DFT results

* TiRuAs in P-62m: HSE06 calculated VBM–CBM gap 0.00 eV
* V9Cu in No. 65: GAM calculated VBM–CBM gap 0.00 eV
* MoRu3Ni2 in Amm2, -1% uniaxial strain along [100]: r2SCAN+rVV10 calculated VBM–CBM gap 0.00 eV
* Pd5Ag2Te in No. 107: HSE03+SOC calculated VBM–CBM gap 0.00 eV
* MgSnCl6 in No. 149: PBEsol calculated VBM–CBM gap 1.79 eV
* InAu2Sb in No. 123, -0.5% strain applied along the [100] axis: HSE06 calculated VBM–CBM gap 0.00 eV
* tellurite (tellurium dioxide), +1.6% strain applied along the [001] axis: HSE06+D3 calculated VBM–CBM gap 3.47 eV; vs experimental value: unstrained TeO2 (Pbca): optical gap 3.7 eV (optical absorption)
* Sc2AuS in No. 63: SCAN+rVV10 calculated VBM–CBM gap 0.00 eV
* Cd6SSeTe4 in No. 164: r2SCAN calculated VBM–CBM gap 0.00 eV
* yttrium heptatantalate (YTa7O19) in No. 188, +1.5% equibiaxial strain in (0001): HSE06 calculated VBM–CBM gap 4.76 eV
* Y3Sc3Ta2O14 in C2, on the lattice of Y3Lu3Ta2O14: LDA calculated VBM–CBM gap 3.44 eV
* Sr2HfSnO6 in No. 225, at 10 gigapascals: HSE06 calculated VBM–CBM gap 6.35 eV